## Ti2Si [I4/mcm]
GGA-PBEsol results
volume: 15 Å³ per atom

## LiLa2AuO2TeS [Pmm2], (1+1) SL
vdW-DF2 results
volume: 22 Å³ per atom

## LaCoPt [Imma]
GGA-PBEsol results
volume: 20 Å³ per atom

## LuTaS4 [P2/m]
r2SCAN+D3(BJ) results
volume: 22 Å³ per atom

## PdRu [P-3m1], (4+4) SL
HSE results
volume: 14 Å³ per atom

## RbLaS2 [R-3m]
GGA-PBEsol results
volume: 30 Å³ per atom
observed: volume = 30.54 Å³/atom (293 K, diffraction)

## Hf4ZnSn [P4/nmm], (2+2) SL
LDA results
volume: 20 Å³ per atom

## NaCuClI [P3m1]
HSE results
volume: 30 Å³ per atom